Calculated properties

compound, space group, functional, V/N [Å^3/atom], measured
Y3Ni2GeSi, Pbcm, DFT-PBE, 19.3, -
C15 ZrV2, -, optB88-vdW, 16.6, volume = 17.09 Å³/atom (diffraction)